{"compound": "Hg4CdSeTe4", "space_group": "R3m", "system": "(11-20) surface, 6.8 Å film", "method": "GGA-PBEsol", "electron affinity [eV]": 4.20}
{"compound": "IrO4V(100) slab", "space_group": "Cmmm", "system": "12.6 Å film", "method": "DFT-LDA", "mean nearest-neighbour distance [Å]": 1.879, "separation of the film's two opposite outermost atomic planes [Å]": 12.23, "min. internuclear distance [Å]": 1.739}
{"compound": "BiSSbSeTe", "system": "sheet", "method": "GGA-PBE", "remark": "doubtful: it includes the strain energy of another functional's geometry", "E_mix (reference: BiSbSe2Te and BiSbS2Te sheets of the same type) [meV per atom]": -0.864}
{"compound": "NiRu", "system": "(110) film, about 9 Å thick ({100} on the underlying cubic axes), with W for the outermost Ru", "method": "PW91", "D(E) averaged from about 0.2 eV below to about 0.2 eV above E_F [states/eV per atom]": 1.298}
{"compound": "Zn3S2Se", "space_group": "Cm", "system": "P substituting for Se (site 2 of 2), 1 in 6", "method": "DFT-LDA", "remark": "doubtful: it includes the strain energy of another functional's geometry", "substitution energy E_sub [eV]": 1.81}
{"compound": "Al9NbTi2", "space_group": "C2/m", "method": "GGA-PBEsol", "unit cell dimension a [Å]": 9.387, "lattice parameter b [Å]": 3.816, "lattice parameter c [Å]": 11.44}
{"compound": "hcp Lu(0001) slab", "system": "16.4 Å film", "method": "GGA-PBE", "electron work function [eV]": 3.35, "expt.": "Lu (P63/mmc): work function 3.3 eV (experimental value quoted from Michaelson's 1977 compilation)"}
{"compound": "In2PSb(11-20) slab", "space_group": "R3m", "system": "6.6 Å film", "method": "GGA-PBEsol", "ionization potential [eV]": 4.87}
{"compound": "AgLiTa2Te6", "space_group": "C2/m", "method": "GGA-PBEsol", "computed band-gap energy [eV]": 0.00}
{"compound": "Ta3NbN4", "space_group": "C2", "method": "PET-OMAD-S (machine-learned potential)", "cell volume per atom [Å³/atom]": 10.7}
{"compound": "CSi3(11-20) slab", "space_group": "R3m", "system": "5.1 Å film", "method": "GGA-PBE", "remark": "doubtful: it includes the strain energy of another functional's geometry", "surface energy [J/m^2]": 0.97}
{"compound": "In3GaSbBi3", "space_group": "Pmm2", "method": "DFT-LDA", "D(E) averaged from about 0.4 eV below to about 0.4 eV above E_F [states/eV per atom]": 0.388}